Calculations on AlFe5Mn2 (space group I4/mmm) with optB88-vdW yield a magnetic moment per atom of 1.15 μB/atom.

Calculations on MnSb2O6 (space group P-31m) with MS2 yield a magnetic moment per atom of 0.56 μB/atom. In experiments on it, the saturation moment per atom is 0.5444 μB (powder, in a saturating field, 2.4 K, pulsed-field magnetisation up to 25 T).

With r²SCAN+D3(BJ), we obtain for C12H24MnN6O2S4 (space group P21/c) (at 4 GPa) a magnetic moment per atom of 0.10 μB/atom.

Calculations on LiGdMg2 (space group I4/mmm) with PBEsol+U yield a magnetic moment per atom of 0.00 μB/atom.

Calculations on Cu4AgCo3 (space group Pmm2) (constrained to the Pt3AgCu4 lattice) with GGA-PBEsol yield a magnetic moment per atom of 0.64 μB/atom.

With rev-vdW-DF2+SOC, we obtain for FeMnS2 (space group P-4m2) (-1.5% (001) biaxial strain, out-of-plane dimension fixed) (remark: not the ground state; doubtful) a magnetic moment per atom of 0.32 μB/atom.

With r²SCAN, we obtain for Co2Np (space group Fd-3m) (remark: doubtful) a magnetic moment per atom of 0.66 μB/atom.

Calculations on Fe4Co4N (space group I4/mmm) (+1.2% shear strain between [110] and [001]) with LDA yield a magnetic moment per atom of 1.68 μB/atom.

Calculations on U3As4 (space group I-43d) with MS0 yield a magnetic moment per atom of 0.86 μB/atom. In the lab, it shows a saturation moment per atom of 0.733 μB (Th3P4 type).

Calculations on CoMg3O4 (space group Cmmm) with GGA-PBEsol yield a magnetic moment per atom of 0.38 μB/atom.

Calculations on BiMnRb (space group P4/nmm) with PBEsol+SOC yield a magnetic moment per atom of 0.00 μB/atom.

With HSE06, we obtain for Fe7Ni3 (space group C2/m) (+2% uniaxial strain along [001]) a magnetic moment per atom of 2.28 μB/atom. Experiment gives unstrained Fe0.7Ni0.3 (alloy, fcc, Fm-3m) a saturation moment per atom of 1.16 μB (powder, 5 K, 5 μm single-crystal particles, magnetization curve extrapolation).

Calculations on Pd3PtFe4 (space group P4/mmm) with HSE06 yield a magnetic moment per atom of 1.83 μB/atom.

With TASK, we obtain for MnMgH6 (space group P312) (remark: not the ground state) a magnetic moment per atom of 0.38 μB/atom.

With BEEF-vdW, we obtain for Fe2CuSi (space group Fm-3m) a magnetic moment per atom of 0.64 μB/atom.

With r²SCAN, we obtain for lanthanum iron oxide (LaFeO3) (space group P4/mbm) a magnetic moment per atom of 0.94 μB/atom. In experiments on LaFeO3 (orthorhombic perovskite, Pnma), the saturation moment per atom is 0.0088 μB (single crystal, in a saturating field, weak ferromagnetic moment of canted antiferromagnet).

With r²SCAN, we obtain for Al2CoIr2VTi2 (space group I-4) a magnetic moment per atom of 0.50 μB/atom.

With GGA-PBEsol, we obtain for CuInCr4Se8 (space group F-43m) (spins up-up-down-down) a magnetic moment per atom of 0.00 μB/atom.

Calculations on Fe9Al2Ga (space group C2/m) (C2/m order) with HSE06 (remark: doubtful: the cells may be in different spin or electronic states, so their differences needn't come from the stated change) yield a magnetic moment per atom of 2.00 μB/atom.

With r²SCAN+SOC, we obtain for AuFe4Mo (space group F-43m) (+2% biaxial strain parallel to (001)) (remark: doubtful: the result may owe much to the strain of another method's geometry) a magnetic moment per atom of 1.28 μB/atom.

With HSE06, we obtain for PtNi5Co4 (space group Amm2) (+3.6% shear deformation between [100] and [001]) (remark: doubtful: the cells may be in different spin or electronic states, so their differences needn't come from the stated change) a magnetic moment per atom of 1.24 μB/atom.

Calculations on NbCrBa2O6 (space group Fm-3m) (under uniaxial strain of +1.6% in the [111] direction) with r²SCAN+rVV10 (remark: not the ground state) yield a magnetic moment per atom of 0.30 μB/atom.

Calculations on V2NiS4 (space group C2/m) (constrained to the NiAl2S4 lattice) with MGGAC (remark: doubtful: the cells may be in different spin or electronic states, so their differences needn't come from the stated change) yield a magnetic moment per atom of 0.57 μB/atom.

Calculations on AlCrF6 (space group R-3) with LDA+U yield a magnetic moment per atom of 0.38 μB/atom.